Simulation summary

With rVV10, we obtain for P2TeO8 in C2/m (remark: doubtful: it relaxed to a cell whose proportions differ from the given one's by over 8%) a direction-averaged hole mass mh (harmonic mean) of 4.387 m0. With PET-OMAD-S (machine-learned potential), we obtain for PbZn2Se2Te in Immm a heat of formation of -0.3 eV atom⁻¹. Calculations on ZrSeTe in I212121 with MACE-MPA-0 (machine-learned potential) yield a heat of formation of -0.8 eV atom⁻¹. With DFT (r2SCAN), we obtain for In7Pb5 in Pmm2 (biaxially strained by +1.5% in the (001) plane) an average volume per atom of 29 Å³/atom. Calculations on V4Mo3Ru2 in P-3m1 with SOGGA yield an electronic DOS in a window of about ±0.2 eV centered on the Fermi energy of 0.694 states/eV per atom. With DFT (r2SCAN), we obtain for AuNa2AsS4 in Pmn21 a conduction-band effective mass of 0.68 m0. With DFT (PBEsol), we obtain for arsenopyrite-type IrN2 (biaxially strained by -2.25% in the (100) plane) (remark: doubtful: two programs disagree under PBEsol) an E(ε) − E(0) of 29.72 meV/atom. Calculations on orthorhombic CsPbBr3 with HSE06@PBE yield a calculated band gap of 3.6 eV. With hybrid DFT (HSE06), we obtain for BiInO3 in P2/m (remark: doubtful: it includes the strain energy of another functional's geometry) a heat of formation of -1.1 eV atom⁻¹. With HISS, we obtain for Sr6LiMgIn4 in C2/m an electronic DOS in a window of about ±0.4 eV centered on the Fermi energy of 0.591 states/eV per atom. With SevenNet-0 (machine-learned potential), we obtain for HfCuSn in Pnma a bulk modulus of 109 GPa. With MACE-MPA-0 (machine-learned potential), we obtain for SnCdSSe in P2/m a heat of formation of -0.5 eV atom⁻¹. Calculations on Ta2Mn3Al in P4/mmm (-2.4% biaxial strain in the (110) plane) with LDA+SOC yield an electronic DOS in a window of about ±0.2 eV centered on the Fermi energy of 1.024 states/eV per atom, a highest spin magnetic moment among all atomic sites of 0.647 Bohr magnetons and a largest absolute orbital contribution to an atom's magnetic moment of 0.035 Bohr magnetons. Calculations on CrRu2 in C2/m (biaxially strained by -1.2% in the (001) plane) with DFT (r2SCAN) yield an electronic DOS in a window of about ±0.2 eV centered on the Fermi energy of 0.972 states/eV per atom, an E(ε) − E(0) of 7.067 meV/atom and an average in-plane normal stress (+ tensile, − compressive) of -7.265 GPa. With DFT (r2SCAN), we obtain for Fe2PdMn6 in C2/m (+0.8% biaxial strain in the (001) plane) (remark: not the ground state; doubtful) an electronic DOS in a window of about ±0.2 eV centered on the Fermi energy of 0.848 states/eV per atom, a DOS spin polarization near EF of -2.14 % and a highest spin magnetic moment among all atomic sites of 3.139 Bohr magnetons. Calculations on Mn3Cr3Ge2 in R32 with r2SCAN+rVV10 yield a heat of formation of 0.1 eV atom⁻¹. Calculations on Ta4SnC2Te in P-6m2 with PET-MAD-S 1.6 (machine-learned potential) yield an average volume per atom of 16 Å³/atom. Calculations on BaPbHf2O6 in Pmm2 ([001]–[010] shear strain: +6.75%) with DFT (PBEsol) yield a calculated Eg^dir of 3.653 eV. Calculations on Ta5Ru in Cmmm with DFT (r2SCAN) yield a lattice parameter a of 4.579 Å, a unit cell dimension b of 9.817 Å, a cell length c of 4.565 Å, a density ρ of 16.28 g/cc, a mean nearest-neighbor separation of 2.780 Å and a minimum distance from Ta to its nearest neighbors of 2.774 Å. With DFT (PBEsol), we obtain for CsTaI6 in C2/m a heat of formation of -0.9 eV atom⁻¹. With DFT (PBEsol), we obtain for Sr2Cu2SiGe5 in Amm2 a heat of formation of -0.4 eV atom⁻¹. Calculations on rhombohedral BiFeO3 (biaxially strained by -1% in the (11-20) plane) with hybrid DFT (HSE06) yield an ε⊥ (normal to the (11-20) plane) of 0.679 %. Calculations on NaBe4As3 in R-3m with SCAN+rVV10 yield a conduction-band effective mass of 0.31 m0. Calculations on V3Cr3Sb2 in R32 (external pressure of 10 GPa) with PBEsol+DMFT yield a largest long-lived d-shell local moment in the paramagnetic state of 0.283 Bohr magnetons, a highest instantaneous on-site magnetic moment of the d electrons of 2.005 Bohr magnetons and a mass enhancement factor of 1.317. Calculations on HfN in P63/mmc (uniaxial strain ε = -0.75% along [0001]) with DFT (LDA) yield an electronic DOS in a window of about ±0.2 eV centered on the Fermi energy of 0.256 states/eV per atom. With SevenNet-l3i5 (machine-learned potential), we obtain for Pb2SnTiO6 in Fm-3m (+2.25% (001) biaxial strain, out-of-plane dimension fixed) an E(ε) − E(0) of 14.55 meV/atom and an average in-plane normal stress (+ tensile, − compressive) of 7.354 GPa. With hybrid DFT (HSE06), we obtain for Mo3IrPtAl3 in P3 (P3 order with 50% unlike pairs) (remark: doubtful: it includes the strain energy of another functional's geometry) a heat of formation of -0.3 eV atom⁻¹. With hybrid DFT (HSE06), we obtain for Mg2LuTaO6 in R3 a calculated band gap of 6.2 eV. With DFT (r2SCAN), we obtain for FeRu4In5 in P4/mmm (at 2.5 GPa) an electronic DOS in a window of about ±0.2 eV centered on the Fermi energy of 0.831 states/eV per atom, a DOS spin polarization near EF of -13.97 % and a highest spin magnetic moment among all atomic sites of 2.639 Bohr magnetons. Calculations on LuInCl6 in C2/c with HSEsol yield a calculated band gap of 5.2 eV. With DFT (r2SCAN), we obtain for UCuAs2 in P4/nmm (+1.5% biaxial strain in the (001) plane, other dimensions held) a net spin moment of 0.6 μB per atom. Measurements on UCuAs2 (P4/nmm) find a net moment of 0.318 μB/atom (by magnetic measurements, on a single crystal). Calculations on Y3Au2Ag3 in P-62m (uniaxial strain ε = +2% along [11-20]) with DFT (PBEsol) yield an average volume per atom of 22 Å³/atom.